Experimentally, BiOCl (P4/nmm) has a volume of 18.52 Å³/atom (diffraction). Within RPBE, tetragonal BiOCl (P4/nmm, No. 129) (remark: it relaxed far from the starting structure) is found to have an atomic volume of 24.6 Å³/atom. Within revPBE+D3, ZrAu2 (I4/mmm, No. 139) is found to have an atomic volume of 18.1 Å³/atom. Experimentally, SrCN2 (R-3m) has a volume of 17.12 Å³/atom (293 K, diffraction). Within HSE06 hybrid DFT, β-SrCN2 is found to have an atomic volume of 17.2 Å³/atom. As measured, Ti3SiC2 (P63/mmc) has a volume of 11.89 Å³/atom (diffraction). Within revPBE, Ti3SiC2 MAX phase is found to have an atomic volume of 12.2 Å³/atom.